Calculated properties

[PBE] scheelite strontium tungsten oxide: harmonic mean of the directional hole effective masses = 2.717 m₀
[LAK] rhombohedral ScAlN2 (R3m, No. 160), under uniaxial strain of -0.8% in the [1-100] direction (remark: doubtful): harmonic mean of the directional hole effective masses = 2.283 m₀
[PBEsol+D3] cubic caesium auride (CsAu) (Pm-3m, No. 221), uniaxially strained by -3.6% along [001], zero transverse strain: harmonic mean of the directional hole effective masses = 0.098 m₀
[GLLB-SC] zincblende aluminium antimonide, under uniaxial strain of +0.75% in the [111] direction: harmonic mean of the directional hole effective masses = 0.218 m₀; vs experiment: unstrained AlSb (F-43m): hole mass = 0.4 m_e
[BLYP] zincblende SiGe: harmonic mean of the directional hole effective masses = 0.093 m₀
[PBEsol] cubic BAs (F-43m), +3% uniaxial strain along [111]: harmonic mean of the directional hole effective masses = 0.239 m₀, G_Hill = 124.2 GPa, VRH-averaged elastic modulus E = 280.7 GPa, strain energy per atom = 11.95 meV atom⁻¹, uniaxial stress σ (positive in tension) = 9.290 GPa; vs experiment: unstrained BAs (cubic, F-43m): Young's modulus = 388 GPa (single crystal); unstrained BAs (zincblende, F-43m): shear modulus = 128 GPa (single crystal, averaged)
[LDA] YNiSb (F-43m): harmonic mean of the directional hole effective masses = 0.265 m₀
[PBEsol] zinc-blende CdS (F-43m), at 2 GPa: harmonic mean of the directional hole effective masses = 0.278 m₀, G_Hill = 16.15 GPa, VRH-averaged elastic modulus E = 45.04 GPa, elastic constant C11 = 82.58 GPa, elastic constant C12 = 65.27 GPa; vs experiment: CdS (P63mc) at ambient pressure: hole mass = 0.8 m_e (density-of-states), Young's modulus = 45 GPa; CdS (hexagonal, P63mc) at ambient pressure: shear modulus = 15 GPa (polycrystal, 293 K)
[PBEsol] cubic dipotassium telluride (K2Te) (Fm-3m, No. 225), under uniaxial strain of +1% in the [001] direction (remark: doubtful): harmonic mean of the directional hole effective masses = 6.177 m₀
[PBEsol] tetragonal Al4NAs3 (I-42m, No. 121) (remark: doubtful): harmonic mean of the directional hole effective masses = 0.567 m₀
[WC] CsZnCl3 (Pm-3m): harmonic mean of the directional hole effective masses = 1.207 m₀
[PBEsol] cubic perovskite caesium cadmium fluoride (Pm-3m, No. 221) (remark: doubtful): harmonic mean of the directional hole effective masses = 1.020 m₀
[PBEsol] tetragonal stannic oxide (SnO2) (I-42d, No. 122) (remark: doubtful): harmonic mean of the directional hole effective masses = 1.945 m₀
[GLLB-SC] zincblende cadmium(II) selenide, (001) in-plane biaxial strain of +1%, no out-of-plane cell relaxation: harmonic mean of the directional hole effective masses = 0.235 m₀; vs experiment: unstrained CdSe (P63mc): hole mass = 0.6 m_e (density-of-states)
[AM05] trigonal Ga2AlN3 (P3m1, No. 156): harmonic mean of the directional hole effective masses = 0.472 m₀
[PBE] cubic boron nitride, (110) in-plane biaxial strain of -3%, no out-of-plane cell relaxation: harmonic mean of the directional hole effective masses = 0.523 m₀, strain energy per atom = 36.23 meV atom⁻¹, direction-averaged in-plane stress σip (positive for tension) = -34.56 GPa
[PBEsol] trigonal carborundum (SiC) (P3m1, No. 156), P = 7.5 GPa: harmonic mean of the directional hole effective masses = 0.583 m₀; vs experiment: SiC (4H, P63mc) at ambient pressure: hole mass = 1 m_e (300 K)
[PBE] tetragonal GaAl2P2As (I-4m2, No. 119): harmonic mean of the directional hole effective masses = 0.253 m₀, G_Hill = 44.87 GPa, VRH-averaged elastic modulus E = 112.5 GPa, elastic constant C11 = 144.5 GPa, elastic constant C12 = 28.72 GPa
[vdW-DF] cubic AlIn3N4 (P-43m, No. 215) (remark: doubtful): harmonic mean of the directional hole effective masses = 1.367 m₀
[PBEsol] rocksalt lithium chloride (Fm-3m, No. 225), P = 2 GPa: harmonic mean of the directional hole effective masses = 1.225 m₀
[PBEsol] wurtzite boron monophosphide (P6_3mc, No. 186), +0.8% biaxial strain parallel to (11-20): harmonic mean of the directional hole effective masses = 0.362 m₀, G_Hill = 160.7 GPa, VRH-averaged elastic modulus E = 361.6 GPa, strain energy per atom = 2.038 meV atom⁻¹, direction-averaged in-plane stress σip (positive for tension) = 3.546 GPa; vs experiment: unstrained BP (F-43m): shear modulus = 136 GPa, Young's modulus = 362 GPa (polycrystal, nanoindentation)
[PBEsol] defect chalcopyrite cadmium gallium sulfide (I-4, No. 82), P = 3 GPa: harmonic mean of the directional hole effective masses = 0.407 m₀, G_Hill = 24.53 GPa, VRH-averaged elastic modulus E = 63.94 GPa, elastic constant C11 = 74.20 GPa, elastic constant C12 = 37.77 GPa; vs experiment: CdGa2S4 (I-4) at ambient pressure: hole mass = 0.59 m_e (single crystal, 10 K, analysis of measured exciton spectra)
[PBEsol] B1 potassium iodide: harmonic mean of the directional hole effective masses = 0.983 m₀, G_Hill = 6.09 GPa, VRH-averaged elastic modulus E = 15.66 GPa, elastic constant C11 = 29.63 GPa, elastic constant C12 = 3.46 GPa, elastic constant C44 = 3.44 GPa; vs experiment: shear modulus = 5.96 GPa, Young's modulus = 15 GPa (polycrystal, 298 K), C11 = 26.7 GPa (adiabatic), C12 = 4.5 GPa (295 K), C44 = 3.64 GPa (ultrasonic pulse technique)
[r2SCAN] wurtzite ZnO (P63mc), +2% biaxial strain in the (0001) plane: harmonic mean of the directional hole effective masses = 0.545 m₀, strain energy per atom = 6.506 meV atom⁻¹, direction-averaged in-plane stress σip (positive for tension) = 4.169 GPa; vs experiment: unstrained ZnO (wurtzite, P63mc): hole mass = 0.59 m_e